[DFT-HSE06] CaRuPdIn (F-43m): cell volume per atom = 18.1 Å³/atom
[DFT-r2SCAN] Ge11C5 (P3m1): cell volume per atom = 17.3 Å³/atom
[DFT-HSE06] In4AsSb3 (Pmm2), -2% biaxial strain in the (001) plane: cell volume per atom = 32.5 Å³/atom
[DFT-HSE06] NaRbBi2S4 (C2): cell volume per atom = 30.0 Å³/atom
[vdW-DF-cx] SnH3Cl (Cmc21), at 4 GPa: cell volume per atom = 14.3 Å³/atom
[DFT-PBEsol] iridium monoboride (Cmcm): cell volume per atom = 11.1 Å³/atom
[DFT-r2SCAN] MgInAlSe2S2 (C2): cell volume per atom = 25.7 Å³/atom
[DFT-r2SCAN] Mg6Si2N (Fm-3m): cell volume per atom = 16.7 Å³/atom
[DFT-PBEsol] RbAlBiH (P3m1): cell volume per atom = 27.5 Å³/atom
[rev-vdW-DF2] ZrWMo2Si8 (P4/mmm): cell volume per atom = 14.2 Å³/atom
[AM05] RuRh (Pmmn): cell volume per atom = 13.3 Å³/atom
[vdW-DF-cx] Sr2PdCu (R3m): cell volume per atom = 31.1 Å³/atom
[AM05] RhGaS (Pmn21): cell volume per atom = 15.9 Å³/atom
[TM] PdIn (Pm-3m), +2% biaxial strain in the (111) plane: cell volume per atom = 17.6 Å³/atom
[DFT-PBEsol] PbSn4Te5 (R-3m): cell volume per atom = 31.5 Å³/atom
[vdW-DF3-opt1] strontium orthogermanate (P21/m), at 4 GPa: cell volume per atom = 14.5 Å³/atom
[DFT-PBEsol] Pd8Si3Ge (I4mm): cell volume per atom = 14.5 Å³/atom
[SevenNet-l3i5 (machine-learned potential)] Sr5CaMg2Ag4 (I4/mmm): cell volume per atom = 32.3 Å³/atom
[DFT-HSE06] ZrVGe (P4/nmm): cell volume per atom = 16.7 Å³/atom
[DFT-PBEsol] GaAl4N5 (Imm2): cell volume per atom = 10.7 Å³/atom
[r²SCAN+rVV10] CoNiCuAl3 (P3m1): cell volume per atom = 11.9 Å³/atom
[DFT (LDA)] GaY2ScN4 (Cm): cell volume per atom = 12.3 Å³/atom
[DFT-PBEsol] HgZn3S4 (Cm), at 0.5 GPa: cell volume per atom = 20.5 Å³/atom
[DFT-PBEsol] BaSr4N2O2 (C2/m): cell volume per atom = 21.1 Å³/atom
[PET-OMAD-S (machine-learned potential)] MgBeZn2S4 (R3m): cell volume per atom = 18.7 Å³/atom
[DFT-PBEsol] Na5Ga2 (R-3m): cell volume per atom = 25.4 Å³/atom
[PET-OMat-S (machine-learned potential)] BaAlGaB2O7 (R3), +2.4% uniaxial strain along [11-20]: cell volume per atom = 15.8 Å³/atom
[DFT-HSE06] Ge5SSe3Te (R3m), at 3 GPa: cell volume per atom = 22.0 Å³/atom
[DFT (LDA)] cesium trichlorostannate (I4/mcm): cell volume per atom = 31.4 Å³/atom [expt.: CsSnCl3 (Pm-3m): volume = 33.35 Å³/atom (diffraction)]
[DFT (LDA)] TiSiC2 (P-4m2), at 4.5 GPa: cell volume per atom = 11.2 Å³/atom
[DFT (LDA)] SnGe5C2 (Cmm2): cell volume per atom = 17.2 Å³/atom
[rigid-ion Morse (force field)] ilmenite-type zinc metagermanate: cell volume per atom = 9.7 Å³/atom